DFT results

MACE-MPA-0 (machine-learned potential) predicts that ZnCd5S2Se4 (R3) has a polycrystalline shear modulus in the Voigt-Reuss-Hill approximation of 15.60 GPa, a VRH-averaged elastic modulus E of 41.94 GPa, a c11 of 66.23 GPa, a c12 of 37.85 GPa, a c13 of 28.64 GPa and a c33 of 80.64 GPa.
LDA gives a 2D sheet of GeBi2S2Te2 (R3m) (layer count 1) (remark: doubtful) a CBM depth below vacuum of 5.5 eV.
PBE+D3(BJ) predicts that TiSnSe4 (C2/m) has a heat of formation of -0.7 eV atom⁻¹.
PBEsol predicts that Mg2Cd2ZnCuO6 (Cm) has an atomic volume of 13 Å³ per atom.
r2SCAN predicts that a (110)-oriented ZrTiSi4 surface (F222) (t_film = 8.5 Å) (remark: doubtful: it includes the strain energy of another functional's geometry) has a surface energy σ of 2.1 J/m^2.
MACE-MPA-0+D3(BJ) (machine-learned potential) predicts that a (110)-oriented HfSnO4 surface (I4_1/amd) (t_film = 9.6 Å) has a surface energy σ of 1.1 J/m^2.
r2SCAN predicts that a (100)-oriented In2AlSb3 surface (I-4m2) (t_film = 6.9 Å) has a CBM depth below vacuum of 4.5 eV.
PBE gives a (11-20)-oriented ZnSiN2 surface (R3m) (t_film = 6.1 Å) a surface energy σ of 1.0 J/m^2.
PBEsol gives a (010)-oriented NbMo surface (Cmmm) (t_film = 13.6 Å) a surface energy σ of 2.7 J/m^2.
PET-MAD-S 1.6 (machine-learned potential) gives SnSi7 (Pmm2) an atomic volume of 22 Å³ per atom.
r2SCAN gives the neutral point defect V_Si (site 2 of 4) in TaSi4C5 (P3m1) (vs. pure elements, 40 atoms/cell) an energy of formation of 5.3 eV.
MEAM (force field) predicts that a (311)-oriented bcc V surface (t_film = 4.1 Å) has a surface energy σ of 2.5 J/m^2. Experiment gives V (bcc, Im-3m) a mean surface energy of 2.5 J/m².
PET-OMat-S (machine-learned potential) gives the (10-10) surface of GaSn (P63/mmc) (11.5 Å film) a surface energy σ of 0.5 J/m^2.
PBEsol predicts that Sb substituting for Te (site 1 of 2) in Mg2Cd2SeTe3 (C2) (5.56% Sb) has a total spin magnetic moment of the cell of 1 μB and a maximum atom-resolved spin moment of 0.201 μB.
r2SCAN gives the (10-10) surface of Mg2SnS3 (P-3m1) (6.6 Å film) an ionization potential of 6.0 eV.
r2SCAN+D3(BJ) gives In2SeS (Cm) an atomic volume of 25 Å³ per atom.
LDA gives ZrMoS3Te (P3m1) (remark: doubtful: the average over energy may be far from the value at the Fermi level itself, and can even change the other way) a density of states within about 0.4 eV of the Fermi energy of 0.463 states/eV per atom.
r2SCAN+rVV10 gives the point defect Mn_Ni (site 2 of 2) in CoNi3Si8 (P4/mmm) (1 out of 12) a density of states within about 0.4 eV of the Fermi energy of 0.161 states/eV per atom.
PBE gives Cd2P3I (C2/c) an atomic volume of 25 Å³ per atom. Experiment gives Cd2P3I (Cc) a volume of 23.74 Å³/atom (diffraction).
HSE06@PBE gives the (100) surface of LiSiNO (Pca21) (10.4 Å film) a theoretical E_g (direct) of 5.148 eV.
PBEsol predicts that Na3InCo2O6 (C2/m) has an atomic volume of 10 Å³ per atom.
MS2 predicts that GeSiO4 (Cmmm) (remark: doubtful: it includes the strain energy of another functional's geometry) has a heat of formation of -2.3 eV atom⁻¹.
PBEsol gives the neutral point defect V_Ge (site 1 of 3) in Si4Ge3Sn (Pm) (biaxially strained by +0.75% in the (100) plane (ordered-cell indices), supercell of 32 atoms, chemical potentials of the pure elements) (remark: doubtful: it includes the strain energy of another functional's geometry) an energy of formation of 1.9 eV.
HSE06@PBE gives a (100)-oriented K2HgO2 surface (I4/mmm) (t_film = 3.9 Å) an ionization potential of 4.1 eV.
MACE-MPA-0 (machine-learned potential) gives Ti2Cu12AlNi (Fmm2) an atomic volume of 13 Å³ per atom.
BLYP predicts that a slab model of the (10-10) surface of MoP (approximately 14 Å thick, with C on the outermost P sites) has a density of states within about 0.2 eV of the Fermi energy of 0.584 states/eV per atom.
r2SCAN predicts that the neutral point defect C_i in BaAl2 (Fd-3m) (24-atom cell, Al-rich growth conditions) (remark: doubtful) has an energy of formation of 0.8 eV.
GFN1-xTB (tight binding) gives Nb2W2S5TeSe2 (Pm) (remark: doubtful: it relaxed to a cell whose proportions differ from the given one's by over 8%) a theoretical electronic band gap of 0.0 eV.
PBE gives a slab model of the (100) surface of NiPt (film thickness ~9 Å, {111}-oriented with respect to the parent cubic axes, Cu in place of the outermost Pt) a density of states within about 0.2 eV of the Fermi energy of 1.310 states/eV per atom, a DOS spin polarization near E_F of -61.87 % and a maximum atom-resolved spin moment of 0.725 μB.
LAK gives the point defect Ge_Al in GaAlO3 (R3c) (25% Ge doping) a theoretical widest DOS gap near the Fermi level E_F of 3.076 eV and a theoretical HOMO-LUMO energy gap ΔE_HL of 0.000 eV. Experiment gives GaAlO3 (alloy, R-3c) a band gap of 6.45 eV (film, XPS energy-loss onset).
rigid-ion Morse (force field) predicts that SnGeSi6O16 (C2) has a polycrystalline shear modulus in the Voigt-Reuss-Hill approximation of 26.57 GPa, a VRH-averaged elastic modulus E of 38.83 GPa, a largest normal-mode wavenumber at the simulation cell's Brillouin-zone center of 1068 cm^-1 and a ΔE_mix vs. C2 GeSi3O8 and C2 SnSi3O8 of 2.066 meV per atom.
PBEsol gives a (001)-oriented NiFe surface (Pmma) (t_film = 8.6 Å) a total magnetic moment per atom of 1.7 μB/atom.